{"formula": "ZrTi2In5", "sg": "I4/mmm", "case": "(100)-oriented surface, 6.4-Å-thick slab", "xc": "HSEsol", "DOS near EF (about ±0.2 eV) [states/eV per atom]": 0.707}
{"formula": "orthorhombic potassium niobium oxide", "case": "Ba incorporated on the K sublattice (BaK), 1 in every 6 substituted", "xc": "hybrid DFT (HSE06)", "computed widest gap in the density of states around EF [eV]": 2.947, "computed energy of the lowest unoccupied state relative to the highest occupied state [eV]": 0.000}
{"formula": "SrRu2Ge2", "sg": "I4/mmm", "xc": "SOGGA", "cell volume per atom [Å³ per atom]": 19}
{"formula": "Cd2Zn3SSe4", "sg": "R3m", "case": "neutral Cd monovacancy (VCd) (next to 4 Se), simulation box of 30 atoms", "xc": "BEEF-vdW", "remark": "doubtful: the moment doesn't fit the electron count, so bands are partly filled on this k-mesh", "computed widest gap in the density of states around EF [eV]": 0.938, "computed energy of the lowest unoccupied state relative to the highest occupied state [eV]": 0.000}
{"formula": "HfTaNb", "sg": "P3m1", "case": "neutral Nb vacancy, 27-atom cell, from the pure elements", "xc": "hybrid DFT (HSE06)", "remark": "doubtful: it includes the strain energy of another functional's geometry", "E_f [eV]": 2.3}
{"formula": "A15 Mo3Ge", "sg": "Pm-3n", "case": "Bi incorporated on the Mo sublattice (BiMo), 1 in every 24 substituted", "xc": "DFT (r2SCAN)", "substitutional energy [eV]": 4.6}
{"formula": "titanium orthosilicate (TiSiO4)", "sg": "P21/c", "case": "(010)-oriented surface, 8.8-Å-thick slab", "xc": "MACE-MPA-0 (machine-learned potential)", "specific surface energy [J m-2]": 0.8}
{"formula": "TaFe4In", "sg": "F-43m", "case": "neutral In vacancy, 24-atom cell, from the pure elements", "xc": "hybrid DFT (HSE06)", "remark": "doubtful: it includes the strain energy of another functional's geometry", "E_f [eV]": 3.1}
{"formula": "LaYCN2O2", "sg": "P3m1", "case": "neutral La vacancy, 28-atom cell", "xc": "PBEsol+SOC", "net spin magnetization integrated over the cell [μ_B]": 2.988, "maximum site-projected spin moment [μ_B]": 0.555, "maximum magnitude of the site-projected orbital moment [μ_B]": 0.003}
{"formula": "HgGaTeI", "case": "Ge substituting for Ga in a sheet, 1 in 9", "xc": "HISS", "remark": "doubtful", "net spin magnetization integrated over the cell [μ_B]": 1}
{"formula": "Ba2La2CoTe2O12", "sg": "R-3", "xc": "OFR2", "total magnetic moment per atom [μB/atom]": 0.2, "expt.": "saturation moment per atom = 0.1105 μB (powder, in a saturating field, 1.3 K, pulsed-field magnetisation)"}
{"formula": "ScCu5Sn2", "sg": "P4/mmm", "case": "Hf incorporated on the Sc sublattice (HfSc), 1 in every 4 substituted", "xc": "DFT (r2SCAN)", "DOS near EF (about ±0.4 eV) [states/eV per atom]": 0.300}
{"formula": "RbSbO2", "sg": "C2/c", "case": "(001)-oriented surface, 9.3-Å-thick slab", "xc": "DFT (r2SCAN)", "computed minimum direct band gap [eV]": 2.557}
{"formula": "VWGeSi3", "sg": "Amm2", "case": "Hf incorporated on the W sublattice (Hf_W), 1 in every 6 substituted", "xc": "DFT (r2SCAN)", "lattice parameter a [Å]": 4.543, "b [Å]": 4.554, "unit cell dimension c [Å]": 7.944, "mean distance between the dopant and its 10 nearest neighbours [Å]": 2.680, "change in average atomic volume [%]": 1.626}
{"formula": "CeSeH", "sg": "P63/mmc", "case": "Te incorporated on the Se sublattice (TeSe), 1 in every 8 substituted", "xc": "DFT (PBEsol)", "DOS near EF (about ±0.4 eV) [states/eV per atom]": 2.213, "spin polarization P close to the Fermi level [%]": 79.32, "net spin magnetization integrated over the cell [μ_B]": 7.841, "maximum site-projected spin moment [μ_B]": 0.818}
{"formula": "NiTi2O5", "sg": "Cmcm", "case": "neutral O monovacancy (VO) (next to 2 Ni and 2 Ti), simulation box of 48 atoms", "xc": "DFT-LDA", "computed energy of the lowest unoccupied state relative to the highest occupied state [eV]": 0.000}
{"formula": "Mo2ReSSe5", "sg": "Cm", "case": "two-dimensional (2D) nanosheet, 2 monolayers", "xc": "r2SCAN+D3(BJ)", "mean NN distance [Å]": 2.454, "z_max − z_min of the atomic positions [Å]": 9.808, "avg. interlayer spacing [Å]": 6.410}
{"formula": "HfPd6In", "sg": "P4/mmm", "case": "neutral antisite Pd on the Hf sublattice (PdHf), simulation box of 32 atoms", "xc": "DFT (r2SCAN)", "DOS near EF (about ±0.4 eV) [states/eV per atom]": 0.638}
{"formula": "Fe2Co2Pd", "case": "(101)-oriented film, ≈11-Å-thick layer, indices in the ordered crystal's lattice basis", "xc": "DFT-LDA", "work function Φ [eV]": 4.4}
{"formula": "ZnCd2Hg2Se2Te3", "sg": "Cm", "xc": "OFR2", "remark": "doubtful: it includes the strain energy of another functional's geometry", "ΔH_mix relative to Cd3Hg2Se2Te3 (Cm) and Zn3Hg2Se2Te3 (Cm) [meV per atom]": 2.857}
{"formula": "SrGaTaO5", "sg": "C2/c", "xc": "MACE-MPA-0+D3(BJ) (machine-learned potential)", "Voigt–Reuss–Hill shear modulus [GPa]": 46.11, "aggregate Young's modulus Y (VRH) [GPa]": 121.2, "Hill-averaged Poisson ratio": 0.315, "polycrystalline longitudinal sound velocity [km s⁻¹]": 5.218, "transverse acoustic velocity vT in polycrystalline form [km s⁻¹]": 2.713, "ΘD (elastic) [K]": 376.3}
{"formula": "CuAlSe2", "sg": "P42/m", "case": "neutral Se vacancy, 32-atom cell, from the pure elements", "xc": "hybrid DFT (HSE06)", "remark": "doubtful: it includes the strain energy of another functional's geometry", "E_f [eV]": 2.7}
{"formula": "RbAgO2", "sg": "Cmcm", "case": "(100)-oriented surface, 4.6-Å-thick slab", "xc": "hybrid DFT (HSE06)", "mean NN distance [Å]": 2.155, "height difference between the highest and lowest nuclei in the film [Å]": 2.757, "min. internuclear distance [Å]": 1.976}
{"formula": "CsNiC2N2Cl", "sg": "I4/mmm", "case": "Cu incorporated on the Ni sublattice (CuNi) (next to 4 C), 1 in every 4 substituted", "xc": "DFT (PBEsol)", "maximum site-projected spin moment [μ_B]": 1.479}